CdAl4As4S (R3m) | r²SCAN | B0 73 GPa
RuSi (Cmcm) | optB88-vdW | mean density of states in a window of roughly ±0.2 eV centred on EF 0.817 states/eV per atom | mean Fermi velocity ⟨vF⟩ 4.072 10⁵ m/s
Be2TeO (P-4m2) | SCAN+rVV10 | mean atomic volume 13 Å3/atom
orthorhombic Ga2Al2P3Sb (Cmm2) | vdW-DF3-opt2 | hole effective mass (harmonic mean over directions) 0.206 m0
tetragonal ZrMo2CN2 (I4mm), constrained to the ZrNb2CN2 lattice | GGA-PBEsol | mean density of states in a window of roughly ±0.2 eV centred on EF 0.476 states/eV per atom | isotropically averaged Drude plasma energy 5.667 eV | ħω_p,ab 6.819 eV | ωp ∥ c 1.830 eV | ⟨ρλ⟩ (orientational average) 8.887 10⁻¹⁶ Ω m² | basal-plane ρλ 6.210 10⁻¹⁶ Ω m²
rhombohedral Hf3S3Se2Te (R3) | r²SCAN+D3(BJ) | calculated energy band gap 0.7 eV
orthorhombic In3GaP2As2 (Amm2), +3.38% shear deformation between [100] and [010] | AM05 | strain energy 1.953 meV atom⁻¹ | τ 0.723 GPa
Pb2SbI (R-3m) | SCAN+rVV10 | heat of formation -0.4 eV/atom
tetragonal ordered Cd0.25Zn0.75O (P-4m2), uniaxial strain ε = +0.5% along [001] | r²SCAN | lowest zone-centre optic mode frequency (negative when imaginary) 63.94 cm^-1
Bi4Te3O4 (Amm2) | r²SCAN (remark: without LO-TO splitting) | highest phonon wavenumber at q = 0 (without LO–TO splitting) 371 cm^-1
monoclinic AuPS2 (Cm), uniaxial strain ε = +2.4% along [001] | r²SCAN+D4 | strain energy 1.911 meV atom⁻¹ | uniaxial stress σ (positive in tension) 1.232 GPa
rhombohedral ordered Mg0.5Zn0.5O (R3m), under biaxial strain of +1.2% in the (10-10) plane | evGW0@r²SCAN | calculated minimum vertical band gap 3.952 eV [observed: Mg0.5Zn0.5O (alloy, P63mc): band gap = 4.5 eV (film)]
orthorhombic LaLuCo2Si2 (Imma) | PET-OMat-S (machine-learned potential) (remark: doubtful: it relaxed to a cell whose proportions differ from the given one's by over 8%) | B0 71 GPa
tetragonal Hf4Fe (I4/m), pressure: 6 GPa | LDA+SOC | net magnetization 0.0 μ_B/atom
tetragonal WO3 (tungsten trioxide) (P-421m), under biaxial strain of -2.25% in the (100) plane | vdW-DF-C09 | mean in-plane stress (negative in compression) -1.835 GPa
monoclinic Cd2SiO4 (cadmium orthosilicate) (C2/m) | HSE06 (remark: without LO-TO splitting) | highest phonon wavenumber at q = 0 (without LO–TO splitting) 802 cm^-1